First-principles data

Cd2Zn3S5 (R3m) (-3% biaxial strain in the (11-20) plane) was studied in Stillinger-Weber (force field), where its volume equals 20.9 Å^3/atom.
Within SCAN, Mg3S2Se (#187) is found to have a volume of 18.6 Å^3/atom.
InGaN2 (R-3m) was studied in DFT (PBEsol), where its volume equals 11.0 Å^3/atom.
Within DFT (PBEsol), Hf2V (#164) is found to have a volume of 19.2 Å^3/atom.
ordered Hg0.5Zn0.5S (#8) (ε_biax = +1.5% in the (010) plane) was studied in DFT (PBEsol), where its volume equals 22.5 Å^3/atom.
Hf2NbTi2C5 (#44) (ε_biax = +1% in the (001) plane) was studied in DFT (PBEsol), where its volume equals 11.2 Å^3/atom.
In experiments on unstrained SiC (27-layer polytype, R3m), the volume is 10.34 Å³/atom (diffraction). Within EDIP (force field), 27R-SiC (ε_biax = -2.4% in the (0001) plane) is found to have a volume of 10.0 Å^3/atom.
Experimentally, unstrained SrF2 (Fm-3m) has a volume of 15.54 Å³/atom (diffraction). Within PBE+D3(BJ), cubic SrF2 (ε_biax = -1.6% in the (110) plane) is found to have a volume of 15.9 Å^3/atom.
Within DFT (PBE), CoGa2 (#123) is found to have a volume of 14.7 Å^3/atom.
V3Ni (#223) was studied in DFT (PBE), where its volume equals 12.7 Å^3/atom.
Ta2WCN2 (#6) (ε_biax = -2.4% in the (010) plane) was studied in DFT (PBE), where its volume equals 11.0 Å^3/atom.
Within DFT (r2SCAN), Zn7S6Se (#44) is found to have a volume of 20.0 Å^3/atom.
CoNiSi2 (#31) was studied in BLYP, where its volume equals 12.7 Å^3/atom.
KLaTi2O6 (#38) was studied in optB88-vdW, where its volume equals 12.1 Å^3/atom.
NbW3S8 (#44) (ε_biax = -1% in the (010) plane) was studied in rev-vdW-DF2, where its volume equals 17.9 Å^3/atom.
Within DFT (PBEsol), CdHgZn2S4 (#156) (ε_biax = +2% in the (10-10) plane) is found to have a volume of 22.4 Å^3/atom.
ordered ZnS0.8Se0.2 (#119) was studied in DFT (LDA), where its volume equals 19.6 Å^3/atom.
Measurements on unstrained Cu3AsS4 (Pmn21) find a volume of 18.46 Å³/atom (diffraction). Within DFT (r2SCAN), enargite Cu3AsS4 (ε_biax = +1.6% in the (001) plane) is found to have a volume of 18.5 Å^3/atom.
TiTaSi4 (#11) was studied in SevenNet-l3i5 (machine-learned potential), where its volume equals 14.8 Å^3/atom.
Within DFT (PBE), Zr2HfO6 (#164) (pressurized to 7.5 GPa) is found to have a volume of 10.8 Å^3/atom.
Within PET-OMat-S (machine-learned potential), FePd6In (#123) is found to have a volume of 15.5 Å^3/atom.
Within DFT (PBE), Ga5AlAs6 (Cm) is found to have a volume of 23.9 Å^3/atom.
Within revPBE, Fe2PI (#187) is found to have a volume of 18.3 Å^3/atom.
Ba3VRhO6 (#15) was studied in PBE+U, where its volume equals 15.4 Å^3/atom.
Cs4KF5 (C2/m) was studied in DFT (PBE), where its volume equals 26.9 Å^3/atom.
tetragonal SrHfO3 (#140) was studied in DFT (PBEsol), where its volume equals 13.5 Å^3/atom.
Ba2SnTiO6 (#225) was studied in SevenNet-0 (machine-learned potential), where its volume equals 13.9 Å^3/atom.
When unstrained NiGe (Pnma) is measured, the volume is 13.40 Å³/atom (diffraction). orthorhombic NiGe (Pnma) (+0.8% uniaxial strain along [100]) was studied in DFT (PBEsol), where its volume equals 13.1 Å^3/atom.
Within DFT (LDA), LaPtNiSi2 (#107) is found to have a volume of 16.7 Å^3/atom.
Within DFT (PBE), CdIn2GeO6 (#187) (pressurized to 10 GPa) is found to have a volume of 12.7 Å^3/atom.
In the lab, InP (F-43m) shows a volume of 25.41 Å³/atom (diffraction). InP (R-3m) was studied in GFN1-xTB (tight binding), where its volume equals 27.6 Å^3/atom.
KLiZrN2 (#115) was studied in PET-OMat-S (machine-learned potential), where its volume equals 17.9 Å^3/atom.